Compound	Space group	experiment	Theory	Volume [Å³ per atom]
LuPrSe₃	Cmcm, #63	volume = 25.67 Å³/atom (193 K, diffraction)	optB86b-vdW	26.0
L21 InMnNi₂	-	volume = 13.96 Å³/atom (diffraction)	MACE-MPA-0 (a learned potential that was trained on PBE), at its own relaxed structure and not DFT's	14.0
antifluorite Mg2Ge	Fm-3m	-	revTPSS	21.5
cubic barium titanate	-	volume = 12.86 Å³/atom (diffraction)	DFT (r2SCAN)	12.9
Mo2S3	P21/m	volume = 16.48 Å³/atom (diffraction)	r2SCAN+rVV10	16.5
chalcopyrite cadmium silicon arsenide	I4̄2d, #122	-	r2SCAN+rVV10	23.7
perovskite potassium magnesium fluoride	Pm3̄m, #221	volume = 12.70 Å³/atom (diffraction)	SCAN	12.4
Hg₂Pt	P4/mmm, #123	volume = 21.33 Å³/atom (diffraction)	r2SCAN+D3	22.0
antifluorite beryllium carbide	-	volume = 6.77 Å³/atom (diffraction)	MACE-MPA-0 (a learned potential that was trained on PBE), at its own relaxed structure and not DFT's	6.5
Pb3(B3O7)(NO3)	Pnma	volume = 13.46 Å³/atom (293 K, diffraction)	vdW-DF-cx	13.5
orthorhombic Zn₂BaAs₂	-	volume = 23.19 Å³/atom (diffraction)	r2SCAN0	23.1
lanthanum ferrite perovskite	Pnma, #62	volume = 12.10 Å³/atom (50 K, diffraction)	r2SCANh	12.1
Cu₃Pt	Pm3̄m, #221	-	revPBE	13.2
Cu₂Y	Imma, #74	volume = 18.07 Å³/atom (diffraction)	DFT (PBE)	18.1
orthorhombic FeLuO₃	-	volume = 10.94 Å³/atom (diffraction)	r2SCANh	10.9
fluorite-type cobalt disilicide	-	volume = 12.87 Å³/atom (diffraction)	DFT (PBE)	12.8
full-Heusler GaVMn₂	-	volume = 14.15 Å³/atom (diffraction)	DFT (PBE)	12.3
TiBr2	P-3m1	-	r2SCAN+D3	26.0
bismuth selenoiodide (BiSeI)	Pnma, #62	volume = 32.34 Å³/atom (293 K, diffraction)	DFT (LDA)	30.5
C11b CuHf₂	-	volume = 18.64 Å³/atom (diffraction)	DFT (PBEsol)	18.1
aluminum nitride (AlN)	F4̄3m, #216	AlN (P63mc): volume = 10.43 Å³/atom (diffraction)	optB88-vdW	10.6
MnV2O4	Fd-3m	volume = 11.04 Å³/atom (diffraction)	vdW-DF-cx	10.5
AlB2-type hafnium diboride	-	volume = 9.90 Å³/atom (diffraction)	vdW-DF3-opt2	9.9
potassium iodide (KI)	Fm3̄m, #225	volume = 44.09 Å³/atom (diffraction)	hybrid DFT (HSE06)	45.6
Fe3Al	Fm-3m	-	r2SCAN0	12.8
Re2P	Pnma	volume = 13.62 Å³/atom (diffraction)	B3LYP	14.1
pyrite-type ruthenium disulfide	-	volume = 14.72 Å³/atom (diffraction)	DFT (r2SCAN)	14.9
tin selenohypodiphosphate (Sn₂P₂Se₆)	P2₁/c, #14	volume = 25.25 Å³/atom (diffraction)	rev-vdW-DF2	25.3
Ba3Er2P4S16	Pbcn	volume = 24.56 Å³/atom (293 K, diffraction)	r2SCAN0	25.1
Bi₄Pd₃Ce₃	I4̄3d, #220	-	DFT (PBE)	25.5
C14 Mn₂Hf	-	volume = 14.79 Å³/atom (diffraction)	RPBE	14.8
CASN (CaAlSiN₃)	Cc, #9	-	BEEF-vdW	11.9